Calculated properties

Ta4Al (I4/m) was studied in HISS, where its volume equals 18 Å³ per atom.
Mo5Nb (No. 65) was studied in PET-OMat-S (machine-learned potential), where its lowest optical phonon at the zone centre (negative if imaginary) equals 160.3 cm⁻¹.
Sn2V2Y (No. 139) (on the lattice of YV2Ge2) was studied in AM05, where its density of states within about 0.2 eV of the Fermi level equals 0.468 states/eV per atom.
Within DFT-PBEsol, Cl4CsTlZn (No. 107) is found to have a volume of 29 Å³ per atom.
Within WC, RbLiTeF6 (P312) is found to have a volume of 18 Å³ per atom.
GaPbS (No. 166) was studied in r2SCAN+rVV10, where its density of states within about 0.2 eV of the Fermi level equals 0.571 states/eV per atom.
rhombohedral potassium niobate was studied in AM05, where its volume equals 13 Å³ per atom. In the lab, KNbO3 (P4mm) shows a volume of 12.98 Å³/atom (diffraction).
Within Stillinger-Weber (force field), Cd2Zn3S3Se2 (R3m) is found to have a volume of 23 Å³ per atom.
Ba2SnGe (Amm2) (+2.25% biaxial strain in the (001) plane) was studied in MACE-MPA-0 (machine-learned potential), where its volume equals 38 Å³ per atom.
Within DFT-PBEsol, STe4Zn5 (No. 82) is found to have a volume of 26 Å³ per atom.
Within DFT-PBEsol, Hf4RuCo (I422) is found to have an elastic constant C33 of 233.6 GPa, an elastic constant C44 of 34.37 GPa and a Poisson's ratio (Hill average) of 0.383.
Mg2N4SiSn (No. 121) (at 15 GPa) was studied in DFT-PBEsol, where its lowest optical phonon at the zone centre (negative if imaginary) equals 195.2 cm⁻¹, its mean lattice thermal conductivity at 300 K equals 54.00 W/(m K), its lattice thermal conductivity across the c axis at 300 K equals 58.90 W/(m K), its lattice thermal conductivity along the c axis at 300 K equals 44.20 W/(m K) and its mean lattice thermal conductivity at 300 K with a single isotope of each element equals 60.59 W/(m K).
HgSc2SeTe3 (No. 1) was studied in PET-OMat-S (machine-learned potential), where its energy of formation equals -0.8 eV per atom.
CuHf2Sb3 (No. 115) was studied in PET-OMAD-S (machine-learned potential), where its volume equals 21 Å³ per atom. Experiment gives it a volume of 22.03 Å³/atom (diffraction).
Within MACE-MPA-0 (machine-learned potential), V6Mo (R-3) (+3% biaxial strain in the (0001) plane) is found to have an energy relative to the unstrained cell of 9.786 meV/atom and a mean in-plane stress, positive in tension of 3.659 GPa.
AgLi2PSe4 (No. 121) was studied in DFT-PBEsol, where its elastic constant C33 equals 38.09 GPa, its elastic constant C44 equals 8.78 GPa, its highest zone-centre vibration of the computed cell equals 418.0 cm⁻¹, its Poisson's ratio (Hill average) equals 0.379, its longitudinal speed of sound in a polycrystal equals 3.373 km/s and its transverse speed of sound in a polycrystal equals 1.490 km/s.
GeSiTiW (No. 25) was studied in vdW-DF-cx (remark: doubtful: it includes the strain energy of another functional's geometry), where its energy of formation equals -0.3 eV per atom.
AsBi3Se3Te3 (No. 160) (on the lattice of Bi3SbSe3Te3) was studied in r2SCAN+rVV10, where its theoretical smallest direct gap equals 0.648 eV.
H4KMgRb (No. 107) (at 20 GPa) was studied in PBE0, where its theoretical band gap equals 5.6 eV.
BaFeO6Se (No. 149) (on the lattice of BaFeTeO6) was studied in DFT (r2SCAN) (remark: doubtful), where its largest spin moment on one atom equals 1.855 μB.
Within r2SCAN+rVV10, PtS4Sn (No. 164) is found to have an energy of formation of -0.5 eV per atom.
HgPb2SeTe2 (No. 44) was studied in hybrid DFT (HSE06), where its density of states within about 0.2 eV of the Fermi level equals 0.200 states/eV per atom.
CaCu4Zn2 (I4/mmm) was studied in DFT-PBEsol, where its volume equals 14 Å³ per atom.
Within r2SCAN+rVV10, MnAu5 (P-62m) (+4.5% shear strain between [0001] and [1-100]) is found to have a density of states within about 0.2 eV of the Fermi level of 0.334 states/eV per atom, a spin polarisation near the Fermi level of -19.87 %, a largest spin moment on one atom of 4.398 μB, an energy relative to the unstrained cell of 2.995 meV/atom and a shear stress of 1.297 GPa.
CoPd7 (I4/mmm) was studied in PBEsol+SOC, where its net moment equals 0.5 μB per atom.
Within DFT-PBEsol, Bi3In4P (No. 215) (on the lattice of In4AsBi3) (remark: without LO-TO splitting) is found to have a top optical phonon of 250 cm⁻¹.
Within PET-OMat-S (machine-learned potential), Na2RbSc3Se6 (No. 8) is found to have a volume of 26 Å³ per atom.
Within optB86b-vdW, BaF2Sr (No. 166) (+1.5% biaxial strain in the (0001) plane) (remark: doubtful) is found to have a mean Fermi velocity of 2.608 10⁵ m/s.
wurtzite indium phosphide (No. 186) (+1.5% uniaxial strain along [1-100], other dimensions held) was studied in DFT (r2SCAN), where its theoretical smallest direct gap equals 0.997 eV. Experimentally, InP (P63mc) has a band gap of 1.42 eV (nanostructure, 300 K, photoluminescence).
Within rMGGAC, Ca2GaNbO6 (No. 87) (remark: doubtful) is found to have a mean electron mass of 2.22 electron masses.
Within PET-OMat-S (machine-learned potential), RbNaMg2Sb2 (P4mm) is found to have a bulk modulus of 15 GPa.
PdSn2 (Fm-3m) was studied in DFT (r2SCAN), where its volume equals 23 Å³ per atom. As measured, PdSn2 (I41/acd) has a volume of 21.37 Å³/atom (diffraction).